crystal; symmetry; system; functional; remark; result; observed
HfTiSe₂Te₂; P3m1, No. 156; antimony incorporated on the tellurium sublattice (site 1 of 4), sublattice concentration 1/12; HSE06+D3(BJ); -; D(E) averaged from about 0.4 eV below to about 0.4 eV above EF 0.260 states/eV per atom; -
Ga₃Al₃P₂As₄; Pm, No. 6; tin incorporated on the arsenic sublattice (site 4 of 4), sublattice concentration 1/8; LDA; -; "calculated largest energy gap near the Fermi level 0.308 eV; calculated occupied-unoccupied gap 0.000 eV"; -
Ti6CuTe2; P-62m; (10-10) surface, 18.3 Å film; HISS; -; D(E) averaged from about 0.2 eV below to about 0.2 eV above EF 0.447 states/eV per atom; -
CsAgPSe₃; P2₁/c, No. 14; -; r2SCANh; -; "calculated largest energy gap near the Fermi level 2.447 eV; calculated occupied-unoccupied gap 2.447 eV"; band gap 2.55 eV (powder, 295 K, diffuse reflectance)
Sc2CoGa; Fm-3m; (110) surface, 9.0 Å film; HSE; "not the ground state; doubtful: it includes the strain energy of another functional's geometry"; E_surf 1.80 J/m2; -
HfZr₄NbN₆; P3m1, No. 156; neutral zirconium vacancy (site 3 of 4), 36-atom supercell; r²SCAN; -; "mean radial displacement of the defect's first coordination shell (positive outward) 0.071 angstrom; maximum host-atom displacement 0.213 angstrom"; -
Sr₂TiO₃F₂; P4/nmm, No. 129; -; r2SCAN+D3(BJ); -; harmonic mean of the directional hole effective masses 1.466 mₑ; -
Zr₂Ta₂WC₅; C2/m, No. 12; titanium incorporated on the zirconium sublattice, sublattice concentration 1/6; TM; -; D(E) averaged from about 0.4 eV below to about 0.4 eV above EF 0.286 states/eV per atom; -
ordered Sn₀.₂Ge₀.₈; I4₁/a, No. 88; -; SevenNet-l3i5 (machine-learned potential); without LO-TO splitting; maximum zone-center phonon frequency (no LO-TO splitting) 225 cm^-1; -
RhTeBr; P2₁/m, No. 11; 2D form, 2-layer stack; r2SCAN+D3(BJ); -; calculated bandgap energy 0.53 eV; -
NbW₃Mo₈; Cmmm, No. 65; (010) face, t_film = 9.4 Å; HSE; -; D(E) averaged from about 0.2 eV below to about 0.2 eV above EF 0.502 states/eV per atom; -
CaCuF₅; C2/c, No. 15; scandium incorporated on the calcium sublattice, sublattice concentration 1/4; r2SCAN+D3(BJ)-ATM; not the ground state; "net spin magnetic moment per cell 7 μB; maximum site-projected spin moment 1.174 μB"; -
BaSrSiO₄; P2₁/m, No. 11; neutral oxygen vacancy (site 2 of 3), supercell size: 56 atoms, reference: pure elements; HSE; -; formation energy E_f 6.03 eV; -
Hf4CuZn3; P4/mmm; (110) surface, 11.4 Å film; BEEF-vdW; -; calculated bandgap energy 0.00 eV; -
MoSeTe; Imm2, No. 44; -; rVV10; -; bulk modulus 43 GPa; -
GaAl₆As₆Sb; Cm, No. 8; neutral antisite arsenic on the aluminum sublattice (site 2 of 6), supercell size: 42 atoms, reference: pure elements; vdW-DF2; doubtful: it includes the strain energy of another functional's geometry; formation energy E_f 2.63 eV; -
Ba₃CaMg₄P₄H₄; I4mm, No. 107; -; AM05; -; CBM effective mass 0.36 mₑ; -
chalcopyrite ZnSiAs2; I-42d; Nb substituting for Zn, 6.25% Nb; HSE; doubtful; calculated largest energy gap near the Fermi level 0.654 eV; undoped ZnSiAs2 (chalcopyrite, I-42d): band gap 1.7 eV (300 K, direct)
Zr₂InN; -; (11-20)-oriented slab, ≈10-Å-thick layer with the outermost In substituted by Bi, indices in the ordered crystal's lattice basis; r²SCAN; -; calculated bandgap energy 0.00 eV; -
Sc₂Hf₃Zr₃N₈; Fmmm, No. 69; -; PET-OMat-S (machine-learned potential); -; bulk modulus 236 GPa; -
ordered Mg₀.₄Zn₀.₆Se; I-4m2, No. 119; (100) face, t_film = 4.1 Å; r2SCAN+D3(BJ)-ATM; doubtful: it includes the strain energy of another functional's geometry; E_surf 0.47 J/m2; -
Ag₄CuIn; P4/mmm, No. 123; (110) face, t_film = 8.4 Å; LDA; -; workfunction 4.65 eV; -
Mn4IrCoSi2; P-4m2; Rh substituting for Ir, 1 in 4; r²SCAN; doubtful; energy of substitution -0.18 eV; -
Hf2ZnC; P63/mmc; -; GGA-PBEsol; -; D(E) averaged from about 0.4 eV below to about 0.4 eV above EF 0.598 states/eV per atom; -
Ir₇NiSn₄; C2/m, No. 12; -; LDA; -; D(E) averaged from about 0.4 eV below to about 0.4 eV above EF 0.661 states/eV per atom; -
Mn₂ZrWO₈; Cmmm, No. 65; -; GAM; not the ground state; maximum site-projected spin moment 3.836 μB; -
Fe13Ge3; Pm-3m; Ru substituting for Ge, 1 in 6; r2SCAN+rVV10; -; "D(E) averaged from about 0.4 eV below to about 0.4 eV above EF 0.594 states/eV per atom; electron spin polarization in an energy window around EF -33.89 %; net spin magnetic moment per cell 68.78 μB; maximum site-projected spin moment 2.879 μB"; -
Mn₂FeAl₃; P4/mmm, No. 123; -; GGA-PBEsol; -; "elastic tensor component C13 135.3 GPa; elastic tensor component C33 209.3 GPa; elastic tensor component C44 140.4 GPa; maximum site-projected spin moment 2.028 μB; Poisson's ratio from the Hill-averaged bulk and shear moduli 0.255; polycrystalline longitudinal sound velocity 7.243 km/s"; -
V₆IrAl; Pm-3, No. 200; neutral iridium vacancy, supercell size: 32 atoms, reference: pure elements; rSCAN; doubtful: it includes the strain energy of another functional's geometry; formation energy E_f 5.65 eV; -
Hf6GeAs2; P-62m; -; PET-OMat-S (machine-learned potential); -; "elastic tensor component C44 79.21 GPa; Poisson's ratio from the Hill-averaged bulk and shear moduli 0.290; polycrystalline longitudinal sound velocity 4.238 km/s; shear sound speed (polycrystalline) 2.303 km/s; ΘD (elastic) 284.6 K"; -
Ir₅CuAl₄; P4/mmm, No. 123; (110) face, t_film = 8.4 Å; r²SCAN; -; "mean NN distance 2.528 angstrom; vertical distance between the film's topmost and bottommost nuclei 6.580 angstrom; minimum atomic pair distance r_min 2.467 angstrom"; -
Ti₄Co₅Ag; P4/mmm, No. 123; (110) face, t_film = 6.3 Å; r²SCAN; -; "mean NN distance 2.425 angstrom; vertical distance between the film's topmost and bottommost nuclei 4.307 angstrom; minimum atomic pair distance r_min 2.263 angstrom"; -